Crystal  Symmetry  System  Functional  Remark  Result  observed
Hf₃GeSn₂  P3m1, No. 156  fixed Pb₃GeSn₂ cell  PBEsol  doubtful: a control may not isolate what it is meant to, or may not be quite as described  density of states N(E) averaged over approximately EF ± 0.2 eV 1.117 states/eV per atom  -
NbMoSSe₃  P3m1, No. 156  -  HSE06+D3(BJ)  without LO-TO splitting  highest phonon wavenumber at q = 0 (without LO–TO splitting) 449 cm^-1  -
Nb6PtAg  Pm-3  -  PET-OMAD-S (machine-learned potential)  -  bulk modulus 180 GPa  -
wurtzite ZnO  -  (10-10) biaxial strain, ε∥ = +2.4%, ε⊥ = 0  HSE06  -  theoretical electronic band gap 2.35 eV  unstrained ZnO (wurtzite, P63mc): band gap = 3.35 eV (300 K, direct)
Y₃RuNi₂  P4/mmm, No. 123  -  HSE06  without LO-TO splitting  highest phonon wavenumber at q = 0 (without LO–TO splitting) 209 cm^-1  -
Cd2Mg2STe3  Amm2  -  r2SCAN  -  density ρ 4.520 g/cc; mean NN distance 2.661 Å; unit cell dimension a 4.465 Å; length of lattice vector b 8.976 Å; unit-cell parameter c 12.62 Å; mean Te–neighbor distance (4 nearest neighbors) 2.797 Å  -
Tl₂ZrCl₄IBr  Cm, No. 8  -  rSCAN  doubtful: it includes the strain energy of another functional's geometry  formation enthalpy -1.60 eV per atom  -
NaTiSe₂  I-4m2, No. 119  -  MACE-MPA-0 (machine-learned potential)  -  stiffness matrix element C11 57.45 GPa; stiffness matrix element C12 11.93 GPa; stiffness matrix element C13 20.28 GPa; stiffness matrix element C33 60.55 GPa; stiffness matrix element C44 -1.92 GPa  -
LaYInZn  F-43m, No. 216  -  MACE-MPA-0 (machine-learned potential)  -  formation enthalpy -0.42 eV per atom  -
CuAt  F-43m  -  LAK  -  theoretical electronic band gap 0.27 eV  -
C40 CrSi₂  P6₂22, No. 180  under biaxial strain of -3% in the (0001) plane  r2SCAN  -  theoretical lowest direct band-gap energy E_dir 0.958 eV  unstrained CrSi2 (P6222): smallest direct gap = 0.67 eV (optical absorption)
ReInAl₂  I4/mmm, No. 139  -  SevenNet-0 (machine-learned potential)  -  softest optical mode frequency at q = 0 (negative if unstable) 83.79 cm^-1  -
Ba₂Zn₃Ga  Pmm2, No. 25  -  PBEsol  without LO-TO splitting  highest phonon wavenumber at q = 0 (without LO–TO splitting) 176 cm^-1  -
BaAlCuAs₂  I-4m2, No. 119  -  r2SCAN  -  density ρ 5.672 g/cc; mean NN distance 2.698 Å; unit cell dimension a 4.017 Å; unit-cell parameter c 13.70 Å; mean distance d_avg of the 4 nearest atoms from the Al site 2.517 Å  -
V₅Sn  Cmmm, No. 65  -  PET-MAD-S 1.6 (machine-learned potential)  -  bulk modulus 172 GPa  -
K₂CaCdSb₂  P-4m2, No. 115  under uniaxial strain of +2.4% in the [100] direction  DD-r²SCANH  -  theoretical lowest direct band-gap energy E_dir 1.585 eV  -
Ti₃NbAl₂N₂  P3m1, No. 156  -  PET-MAD-S 1.6 (machine-learned potential)  -  Hill shear modulus 114.7 GPa; VRH Young's modulus 273.2 GPa; stiffness matrix element C11 277.6 GPa; stiffness matrix element C12 53.78 GPa; stiffness matrix element C13 97.74 GPa; stiffness matrix element C33 279.5 GPa  -
CsAuZnSe2  Cmme  -  r²SCAN+D4  -  volume per atom 28.7 Å³/atom  -
CaPd₂PSi  I4mm, No. 107  fixed CaPd₂PAs cell  r²SCAN+rVV10  -  density of states N(E) averaged over approximately EF ± 0.2 eV 0.424 states/eV per atom  -
Y₄AgCd  P4/mmm, No. 123  -  HSE12s+SOC  -  density of states N(E) averaged over approximately EF ± 0.2 eV 1.312 states/eV per atom  -
c-BN  -  under biaxial strain of -0.5% in the (111) plane  LDA  -  theoretical electronic band gap 4.46 eV  unstrained BN (cubic, F-43m): band gap = 6.0 eV
Sr2SnPbSi  Pm  +1.2% biaxial strain in the (010) plane  r2SCAN  -  softest optical mode frequency at q = 0 (negative if unstable) 51.46 cm^-1  -
NaLiZnS₂  P3m1, No. 156  -  WC  -  theoretical electronic band gap 1.79 eV  NaLiZnS2 (alloy, P-3m1): band gap = 3.41 eV (UV-Vis transmission)
Ag₃TaS₂Te₂  C2, No. 5  fixed Ag₃BiS₂Te₂ cell  PET-OMat-S (machine-learned potential)  without LO-TO splitting  highest phonon wavenumber at q = 0 (without LO–TO splitting) 368 cm^-1  -